Task: estimate the MS-PBEl result for Co3 Cr2 (space group #139) (remark: doubtful).
Answer: DOS spin polarization near E_F 8.09 % and largest single-site spin moment (m_max) 1.422 μB

Q: What does r2SCAN give for Pu1 Rh2 (space group #227)?
A: The volume is 17.5 A^3/atom.
As measured, it has a volume of 17.49 Å³/atom (diffraction).

Q: What does PBEsol give for TiFeCoIn (space group F-43m)?
A: The formation enthalpy is -0.23 eV/atom.

Task: estimate the r2SCAN result for Al4 Co1 Ni2 Pt1 (space group #38).
Answer: total magnetic moment per atom 0.13 μB/atom

Q: What does r²SCAN+D3(BJ) give for C1 O1 Se1 (space group #160)?
A: The computed energy band gap is 4.32 eV.

Task: estimate the r2SCAN result for C8H6N2O2Se4 (space group #2) (at 1.5 GPa) (remark: doubtful).
Answer: electron effective mass 0.50 m_e

Task: estimate the N12-SX result for Ba1 Hg1 K1 Sb1 (space group #216).
Answer: computed energy band gap 1.25 eV

Q: What does PBEsol give for Co1 Ni2 Pd1 (space group #123) ((001) biaxial strain, ε = +2%)?
A: The orbital magnetic moment μ_L of the most magnetic species is 0.079 μB, the elastic strain energy is 6.423 meV atom⁻¹ and the avg. in-plane stress (+ = tension) is 4.241 GPa.